{"formula": "GaAlP2", "sg": "P-4m2", "case": "-1.5% uniaxial strain along [100]", "xc": "rev-vdW-DF2", "volume [Å³/atom]": 20.6}
{"formula": "beta-quartz germanium oxide", "xc": "PET-OMat-S+D3(BJ) (machine-learned potential)", "volume [Å³/atom]": 16.6, "measured": "GeO2 (P42/mnm): volume = 9.20 Å³/atom (diffraction)"}
{"formula": "Hf₇O₁₆Sr₂", "sg": "R3̄", "case": "(0001) biaxial strain, ε = -0.75%", "xc": "PBE", "volume [Å³/atom]": 12.6}
{"formula": "SnTiN2Cl2", "sg": "Pmm2", "xc": "LDA", "volume [Å³/atom]": 17.2}
{"formula": "Ca₃O₄Zn", "sg": "Pm3̄m", "xc": "SevenNet-l3i5 (machine-learned potential)", "volume [Å³/atom]": 13.2}
{"formula": "CoPt2Ni", "sg": "P3m1", "case": "+3% biaxial strain in the (0001) plane", "xc": "PBEsol", "volume [Å³/atom]": 13.5}
{"formula": "Hf₃O₈Sn", "sg": "P4/mmm", "xc": "MACE-MPA-0 (machine-learned potential)", "volume [Å³/atom]": 11.0}
{"formula": "GeN₈Si₅", "sg": "Pm", "case": "(001) biaxial strain, ε = -3.6%", "xc": "GFN1-xTB (tight binding)", "volume [Å³/atom]": 11.1}
{"formula": "Cd₅S₃SeTe", "sg": "Imm2", "case": "under 2 GPa", "xc": "Stillinger-Weber (force field)", "volume [Å³/atom]": 26.1}
{"formula": "Cd₅S₃Se₂", "sg": "R3m", "xc": "PET-MAD-S 1.6+D3(BJ) (machine-learned potential)", "volume [Å³/atom]": 26.3}
{"formula": "MoN₂W", "sg": "P3m1", "xc": "r2SCAN", "volume [Å³/atom]": 10.1}
{"formula": "InN₄ScY₂", "sg": "C2/m", "case": "(100) biaxial strain, ε = +2%", "xc": "PET-MAD-S 1.6 (machine-learned potential)", "volume [Å³/atom]": 13.7}
{"formula": "Nb2PAsS6", "sg": "Cm", "xc": "PBE+D3(BJ)", "volume [Å³/atom]": 19.6}
{"formula": "N₄Nb₂TaZr", "sg": "P6̄m2", "xc": "r2SCAN", "volume [Å³/atom]": 11.0}
{"formula": "θ-tantalum mononitride", "case": "(0001) biaxial strain, ε = -1.5%", "xc": "PBEsol", "volume [Å³/atom]": 10.4, "measured": "unstrained TaN (P-6m2): volume = 10.78 Å³/atom (diffraction)"}
{"formula": "MoN₂Si", "sg": "R3̄m", "xc": "MACE-MPA-0 (machine-learned potential)", "volume [Å³/atom]": 9.3}